Simulation summary

CaCu2Si2N (space group I4/mmm, No. 139) was studied in HSE06, where its theoretical electronic band gap equals 0.00 eV.
Within HSE06, TiRh4Zn2Ga (space group P4/mmm, No. 123) is found to have a theoretical electronic band gap of 0.00 eV.
Mg2Zn2SnGeO8 (space group C2/m) was studied in HSE06, where its theoretical electronic band gap equals 4.03 eV.
Zn4InGaO7 (space group P6_3/mmc, No. 194) was studied in HSE06, where its theoretical electronic band gap equals 2.79 eV. Measurements on Zn4InGaO7 (amorphous) find an optical gap of 2.85 eV (298 K, nominal target composition, film Zn content differs, Tauc plot).
MoCd4 (space group Im-3m, No. 229) was studied in HISS, where its theoretical electronic band gap equals 0.00 eV.
SiC2N4 (space group Pn-3m) (at 4 GPa) was studied in HLE16, where its theoretical electronic band gap equals 4.90 eV.
Within HISS, ordered Sn0.25Ge0.75Se0.5Te0.5 (space group Cm, No. 8) (remark: doubtful: it relaxed to a cell whose proportions differ from the given one's by over 8%) is found to have a theoretical electronic band gap of 0.75 eV.
Within HSE06, PbHg5S2Te4 (space group P3m1) (on the lattice of CdHg5S2Te4) is found to have a theoretical electronic band gap of 0.30 eV.
Within DD-PBE0, Li2CO3 (space group P63/mcm) is found to have a theoretical electronic band gap of 7.86 eV. Experiment gives Li2CO3 (C2/c) an optical gap of 7.5 eV (roughly, between 7.1 and 7.6 eV by the onset's assumed shape, at 295 K, by reflection electron energy loss spectroscopy).
Within r2SCAN, Ga3AlPAs3 (space group P3m1) (-1% biaxial strain in the (0001) plane) is found to have a theoretical electronic band gap of 1.43 eV.
ordered Mg0.4Zn0.6S (space group Imm2, No. 44) was studied in RS-DDH, where its theoretical electronic band gap equals 4.15 eV.
ordered Cd0.6Zn0.4S0.8Se0.2 (space group R3m, No. 160) was studied in DD-RSH-CAM+SOC, where its theoretical electronic band gap equals 2.05 eV.